First-principles data

Within HSE06, Au3Cd4 in I4/mmm is found to have a density of states within about 0.2 eV of the Fermi energy of 0.235 states/eV per atom.
Within r²SCAN, Zn2Pd3Pt3 in Pmmm is found to have an E_f of -0.33 eV/atom.
Hg6S5Se in P31m was studied in Stillinger-Weber (force field), where its volume equals 25.6 Å³ per atom.
Within PBEsol, AgCuAl2S4 in I-42m (+0.5% biaxial strain parallel to (001)) is found to have a volume of 19.4 Å³ per atom.
TiCdMg2 in P4/mmm was studied in PBEsol, where its E_f equals 0.04 eV/atom.
Within LDA, Pt4NiHg in P4/mmm is found to have a B0 of 252 GPa.
AgPtCuAl5 in P4mm (+1.5% uniaxial deformation along [001], cell otherwise fixed) was studied in SevenNet-l3i5 (machine-learned potential), where its strain energy equals 1.221 meV/atom and its σ (uniaxial, tension positive) equals 1.665 GPa.
Within HSE06, Ag2CdSnSe3Te in Ama2 (remark: doubtful: it includes the strain energy of another functional's geometry) is found to have a ΔE relative to the Cm configuration of 62.88 meV/atom.
Within rVV10, 1T-NbTe2 (-1.6% [11-20] uniaxial strain) is found to have a density of states within about 0.2 eV of the Fermi energy of 0.704 states/eV per atom, a Fermi-surface average of vF of 4.194 10⁵ m/s, a strain energy of 1.788 meV/atom and a σ (uniaxial, tension positive) of -1.305 GPa.
Within AM05, Y3Pt3Sn in Cmcm is found to have a density of states within about 0.4 eV of the Fermi energy of 0.632 states/eV per atom.
Within r²SCAN, CuGa2Te4 in Ama2 is found to have a density of states within about 0.4 eV of the Fermi energy of 0.367 states/eV per atom and a ΔE relative to the I-42m configuration of 0.312 meV/atom.
Within r2SCAN+rVV10, NiTa2Cl12 in P-1 (-3.6% uniaxial deformation along [100], cell otherwise fixed) is found to have a calculated energy band gap of 2.19 eV.
PdNiSn4 in P4/mmm was studied in BLYP, where its volume equals 24.1 Å³ per atom.
Within LAK, Pd in Im-3m is found to have a volume of 16.4 Å³ per atom. As measured, Pd (Fm-3m) has a volume of 14.71 Å³/atom (diffraction).
HfTiLiCuSn4 in Pmm2 was studied in rSCAN (remark: doubtful: it includes the strain energy of another functional's geometry), where its E_f equals -0.20 eV/atom.
Within LDA, KScHfTiO6 in F-43m is found to have an electron effective mass of 0.65 mₑ.
Within MACE-MPA-0 (machine-learned potential), In3Te2S2 in C2/m is found to have an isotropic shear modulus μ (Hill approximation) of 17.94 GPa, an E_VRH of 46.73 GPa, a ν_VRH of 0.302, a vL (polycrystal) of 3.334 km/s, a speed of sound (shear waves, polycrystal) of 1.775 km/s and an elastic-constant Debye temperature TD of 195.3 K.
LiSbF6 in Fm-3m was studied in WC (remark: doubtful), where its direction-averaged hole mass mh (harmonic mean) equals 3.276 mₑ.
CsY2Br7 in Cmmm was studied in SevenNet-l3i5 (machine-learned potential) (remark: without LO-TO splitting), where its highest phonon wavenumber at q = 0 (without LO–TO splitting) equals 166 1/cm.
AgTeS2 in Pmn2_1 (pressurized to 4 GPa) was studied in LDA, where its density of states within about 0.2 eV of the Fermi energy equals 0.245 states/eV per atom.
Within r²SCAN, cubic perovskite KTaO3 (+0.5% biaxial strain parallel to (110)) is found to have an electron effective mass of 0.42 mₑ. Experimentally, unstrained KTaO3 (perovskite, Pm-3m) has an electron mass of 0.8 m_e (density-of-states, Seebeck coefficient).
Within PET-MAD-S 1.6+D3(BJ) (machine-learned potential), CTe2 in Pbcn (pressurized to 1 GPa) (remark: doubtful: it relaxed to a cell whose proportions differ from the given one's by over 8%) is found to have a lowest ω_opt(Γ) (< 0 if imaginary) of -32.50 1/cm.
Within LDA, FePd6Mn in P4/mmm is found to have a net spin moment of 1.07 μB/atom.
Within r²SCAN, MgSc4InC2 in P-6m2 is found to have a density of states within about 0.2 eV of the Fermi energy of 0.595 states/eV per atom.
Within HSE06, Bi2SbS2 in C2/m (+3% biaxial strain parallel to (001)) is found to have a volume of 29.7 Å³ per atom.
W2V2STe7 in P3m1 (+2% biaxial strain in the (0001) plane) was studied in LDA, where its density of states within about 0.4 eV of the Fermi energy equals 0.420 states/eV per atom, its spin polarization near the Fermi level equals -8.72 % and its largest local spin magnetic moment μ_spin equals 0.785 μB.
MnP-type RhAs (+1.6% [001] uniaxial strain) was studied in PBEsol, where its density of states within about 0.2 eV of the Fermi energy equals 0.478 states/eV per atom, its strain energy equals 1.754 meV/atom and its σ (uniaxial, tension positive) equals 2.316 GPa.
Within HSE06, WSTe in Cm is found to have a calculated minimum direct band gap of 1.050 eV.
Within r2SCAN+rVV10, L10 TiIr (-0.8% [110] uniaxial strain) is found to have a volume of 14.8 Å³ per atom. When unstrained TiIr (P4/mmm) is measured, the volume is 14.74 Å³/atom (diffraction).
Within HSE06+D3(BJ), Sr3Bi2Se4Te2 in R-3m is found to have a volume of 30.0 Å³ per atom.
Within SOGGA, La6Co2Mn in P-31m is found to have a volume of 27.8 Å³ per atom.
Within r2SCAN+rVV10, ZrMo2SnSe8 in P2/m (pressurized to 1 GPa) is found to have a lattice constant a of 6.242 Å, a cell parameter along the b axis of 3.587 Å, a c lattice constant of 12.13 Å, a ρ of 6.318 g/cm^3, an average nearest-neighbour interatomic distance of 2.617 Å and a minimum first-shell distance around Mo of 2.581 Å.